In experiments on InF3 (R-3c), the band gap is 8.2 eV. We ran HSE on InF3 (R-3c) and found that its calculated electronic band gap is 6.39 eV.
As measured, CuSe (P63/mmc) has a volume of 19.31 Å³/atom (diffraction). We ran rSCAN on CuSe (Fm-3m, #225) and found that its mean atomic volume is 16.7 Å^3/atom.
We ran r²SCAN on Ga₂ScInN₄ (P2/m, #10) and found that its mean atomic volume is 10.7 Å^3/atom.
When Li₅NCl₂ (R-3m, #166) (-1.5% uniaxial deformation along [1-100]) is calculated with GGA-PBEsol, the calculated minimum direct energy gap is 2.103 eV.
We ran HSE06@PBE on ordered Ba₀.₅Sr₀.₅F₂ (P4/nmm, #129) (-0.5% biaxial strain parallel to (001)) and found that its calculated electronic band gap is 8.85 eV.
We ran GGA-PBEsol on ZrTiS4 (P2/c) (remark: without LO-TO splitting) and found that its highest-frequency Γ mode without LO–TO splitting is 402 1/cm.
When Sn (I41/amd) is measured, the volume is 27.05 Å³/atom (diffraction). We ran PET-MAD-S 1.6 (machine-learned potential) on white tin (Sn) and found that its mean atomic volume is 27.6 Å^3/atom.
When Cs₂AgYF₆ (Fm-3m, #225) is calculated with SevenNet-0 (machine-learned potential), the mean atomic volume is 20.8 Å^3/atom.